DFT results

[DD-RSH-CAM] wurtzite-stannite Cu2CdSiS4: calculated widest gap near the Fermi level = 2.960 eV, calculated gap between filled and empty levels = 2.960 eV; vs experimental value: band gap = 2.45 eV (wurtz-stannite, 300 K, indirect)
[evGW0@PBEsol] MgS2O7 in P-1, Te substituting for S (4-fold site), 1 in 8: calculated widest gap near the Fermi level = 7.702 eV, calculated gap between filled and empty levels = 7.702 eV
[DFT-HSE06] Sc2Te3 in Immm (remark: doubtful): calculated widest gap near the Fermi level = 0.456 eV, calculated gap between filled and empty levels = 0.456 eV
[optB88-vdW] Cd6HgSe7 in R3m, rhombohedral, Zn_Cd defect (site 4 of 6), 1 in 18: calculated widest gap near the Fermi level = 0.224 eV, calculated gap between filled and empty levels = 0.224 eV
[DD-r2SCANH] Sr2OTe in P4/nmm, tetragonal: calculated widest gap near the Fermi level = 3.568 eV, calculated gap between filled and empty levels = 3.568 eV
[DFT-HSE06] double perovskite Sr2AlTaO6 in Fm-3m, cubic, Pd_Al defect, 1 in 4: calculated widest gap near the Fermi level = 1.590 eV, calculated gap between filled and empty levels = 0.000 eV, net spin moment of the cell = 1 μB, largest spin moment on one atom = 0.760 μB
[DFT-HSE06] haydeeite (MgH6Cu3O6Cl2), P_O defect, 1 in 18: calculated widest gap near the Fermi level = 1.906 eV, calculated gap between filled and empty levels = 1.906 eV, net spin moment of the cell = 8 μB, largest spin moment on one atom = 0.775 μB
[PBE0] wurtz-stannite AgCd2GaS4, Pb_Ga defect, 1 in 4 (remark: doubtful): calculated widest gap near the Fermi level = 1.162 eV; vs experimental value: undoped AgCd2GaS4 (Pmn21): band gap = 2.15 eV (300 K)
[DFT-r2SCAN] Li2HfF6 in P-31m, trigonal, neutral H_i defect, 27-atom cell (remark: doubtful: the cell's symmetry or starting geometry may have kept it from a lower structure): calculated widest gap near the Fermi level = 6.492 eV, calculated gap between filled and empty levels = 1.246 eV
[DFT (LDA)] PtSnS in Pca2_1, orthorhombic: calculated widest gap near the Fermi level = 0.475 eV, calculated gap between filled and empty levels = 0.475 eV
[RS-DDH] Be2Cd2Zn3S7 in Cm, neutral S vacancy (next to 1 Be, 1 Cd and 2 Zn), 42-atom cell: calculated widest gap near the Fermi level = 3.291 eV, calculated gap between filled and empty levels = 3.291 eV
[r2SCAN+D4] ZnIn2S2Se2 in P1, P substituting for Se (site 2 of 2), 1 in 10: calculated widest gap near the Fermi level = 0.970 eV, calculated gap between filled and empty levels = 0.970 eV